Simulation summary

According to DFT-PBEsol, fcc copper has an atomic volume of 11.3 Å³/atom. Measurements on it find a volume of 11.81 Å³/atom (diffraction).
According to DFT-PBEsol, ZrNiSi2 (space group Pmn21) has an atomic volume of 14.0 Å³/atom.
At the DFT-PBE level, Y2HfGeO7 (space group Cm) (at 5 GPa) shows an atomic volume of 12.3 Å³/atom.
At the WC level, T2-Ta₅B₂Si shows a D(E) averaged from about 0.4 eV below to about 0.4 eV above EF of 0.355 states/eV per atom.
At the DFT-PBEsol level, SiSn (space group P6̄m2) shows a formation energy per atom of 0.13 eV atom⁻¹.
According to r²SCAN+D3(BJ), B₃N₂P (space group Amm2) (remark: doubtful) has a hole eff. mass (directional harmonic avg.) of 0.468 mₑ.
At the PBE+D3(BJ) level, tungsten molybdenum rhenium sulfide (WMo₂ReS₈) (space group Pmm2) (-0.75% uniaxial strain along [001]) shows an atomic volume of 17.1 Å³/atom.
At the DFT-PBE level, Ge₃S₂Se (space group P3̄m1) (remark: doubtful: it includes the strain energy of another functional's geometry) shows a formation energy per atom of -0.21 eV atom⁻¹.
At the DFT-PBEsol level, brannerite-type manganese metavanadate (-2% biaxial strain in the (010) plane) shows a magnetization M of 0.55 μB/atom.
At the DFT-r2SCAN level, a two-dimensional (2D) nanosheet of indium gallium sulfide (InGaS₂) shows a mean 2D Young's modulus of 70.58 N/m.
According to DFT-PBEsol, Pb₂AlSbO₆ (space group P4/mmm) has an atomic volume of 12.1 Å³/atom.
According to DFT-PBE, CoIr2Si6 (space group P-3m1) (on the lattice of CoNi2Si6) has a D(E) averaged from about 0.2 eV below to about 0.2 eV above EF of 0.295 states/eV per atom.
According to PET-MAD-S 1.6+D3(BJ) (machine-learned potential), 1T-hafnium diselenide (-1.6% uniaxial strain along [11-20]) has an atomic volume of 24.8 Å³/atom.
According to DFT-PBE, magnesium manganese selenide (MgMnSe₂) (space group P4̄m2) (at 1.5 GPa) has a ΔV/V0 of -2.998 %.
According to DFT-PBEsol, zinc manganese oxide (ZnMn₃O₇) (space group R3̄) (-2% biaxial strain in the (0001) plane) has a cell length a of 7.357 angstrom, a cell parameter along the c axis of 14.61 angstrom, a density ρ of 4.977 g/cc, an average nearest-neighbor distance of 1.860 angstrom, a shortest O–X distance (X in the first shell) of 1.832 angstrom and a largest O–ligand distance in the first coordination shell of 1.946 angstrom. Measurements on unstrained ZnMn3O7 (R-3) find a = 7.55, c = 14.22 Å (X-ray diffraction).
According to DFT-PBEsol, a sheet of In4AlGaSe6 (remark: doubtful) has an electron affinity (EA) of 4.24 eV.